Simulation summary

## BiTeS [C2/m]
DFT (PBEsol) results
atomic volume: 30.1 Å^3/atom

## ZnBaO2 [Cmcm]
HSE06 hybrid DFT results
atomic volume: 15.5 Å^3/atom
measured: ZnBaO2 (P3121): volume = 16.84 Å³/atom (diffraction)

## rock-salt InN
optB88-vdW results
atomic volume: 13.3 Å^3/atom
measured: InN (P63mc): volume = 15.39 Å³/atom (diffraction)

## antiperovskite SnSr3O
r2SCAN meta-GGA results
atomic volume: 27.3 Å^3/atom

## CdAg2SiO4 [I-42m]
r2SCAN+rVV10 results
atomic volume: 13.9 Å^3/atom

## PdTa3 [Pm-3n]
TM results
atomic volume: 17.1 Å^3/atom

## In3AlGaBAs6 [Cm]
r2SCAN meta-GGA results
atomic volume: 23.8 Å^3/atom

## TaN [P-62m], +0.8% biaxial strain in the (0001) plane
PET-OMat-S (machine-learned potential) results
atomic volume: 11.7 Å^3/atom
measured: unstrained TaN (P-62m): volume = 11.34 Å³/atom (diffraction)

## Rb2CdZrO4 [I-4]
DFT (PBEsol) results
atomic volume: 19.7 Å^3/atom

## ordered Ba0.5Ca0.5As [P-6m2], -1% uniaxial strain along [1-100]
SG4 results
atomic volume: 30.2 Å^3/atom

## Ag4PdCu [Pmmm]
vdW-DF3-opt1 results
atomic volume: 15.6 Å^3/atom

## YW2Si2C [P4/mmm]
r2SCAN meta-GGA results
atomic volume: 15.6 Å^3/atom